DFT results

Formula  Space group  Case  Method  Remark  Highest-frequency Γ mode without LO–TO splitting [cm-1]  expt.
Ag₂TaNbO₆  R-3  -  MACE-MPA-0 (machine-learned potential)  without LO-TO splitting  868  -
Ruddlesden-Popper Ba₂PbO₄  I4/mmm  -  PBE  without LO-TO splitting  519  -
ScAl3N4  Pm-3m  at 4 GPa  PW91  without LO-TO splitting  710  -
Co2Pd  P-3m1  -1% biaxial strain in the (0001) plane  MEAM (force field)  without LO-TO splitting  300  -
YAlO₃  I4/mcm  -  PBEsol+D3(BJ)-ATM  without LO-TO splitting  803  -
PbSnS₂  R-3m  -  PBE  without LO-TO splitting  220  -
rutile-type IrO₂  -  -  PET-OMAD-S (machine-learned potential)  without LO-TO splitting  773  highest zone-centre phonon = 752 cm⁻¹ (rutile, Raman scattering)
Si  -  freestanding sheet  GFN1-xTB (tight binding)  without LO-TO splitting  583  -
zinc-blende CdSe  F-43m  +3% uniaxial strain along [001]  vdW-DF-C09  without LO-TO splitting  182  unstrained CdSe (zincblende, F-43m): zone-centre TO phonon = 169 cm⁻¹ (300 K)
Cs₅RbF₆  P-3m1  -  SevenNet-0 (machine-learned potential)  without LO-TO splitting  208  -
tetragonal BaTiO₃  P4mm  -  PBEsol  without LO-TO splitting  518  highest zone-centre phonon = 519 cm⁻¹ (polycrystal, Raman)
ZrV₃N₄  Pm-3m  -  MACE-MPA-0 (machine-learned potential)  without LO-TO splitting  579  -
La3TiAl2O9  P4/mmm  -  MACE-MPA-0 (machine-learned potential)  without LO-TO splitting  666  -
rutile GeO2  P42/mnm  at 3 GPa  vdW-DF-cx  without LO-TO splitting  817  GeO2 (rutile-type, P42/mnm) at ambient pressure: highest zone-centre phonon = 873 cm⁻¹ (300 K, micro-Raman spectroscopy)
PdIrSi  P-62m  -  PET-OMat-S (machine-learned potential)  without LO-TO splitting  378  -
Ti₂NbCN₂  P3m1  -  SevenNet-l3i5 (machine-learned potential)  without LO-TO splitting  587  -
ZrTa₂Ge₂Si₄  C2  -  MACE-MPA-0 (machine-learned potential)  without LO-TO splitting  344  -
Hf₂ZrTiO₈  P-42m  under biaxial strain of -0.75% in the (001) plane  PET-OMat-S (machine-learned potential)  without LO-TO splitting  730  -
V₂MnCoBi₂  R3m  -  MACE-MPA-0 (machine-learned potential)  without LO-TO splitting  234  -
ScLaBiAlO6  R3  -  SevenNet-l3i5 (machine-learned potential)  without LO-TO splitting  591  -
AgCd₂OH₃  P4/mmm  -  MACE-MPA-0 (machine-learned potential)  without LO-TO splitting  753  -
In₂PAs  P-4m2  under biaxial strain of +2.4% in the (001) plane  PBE+D3  without LO-TO splitting  286  -
In₂GaSb₃  Imm2  -  LDA  without LO-TO splitting  211  -
B2 CsCl  -  under biaxial strain of -0.75% in the (110) plane  PBE  without LO-TO splitting  82  CsCl (Pm-3m): highest zone-centre phonon = 101 cm⁻¹ (film, far-infrared transmission)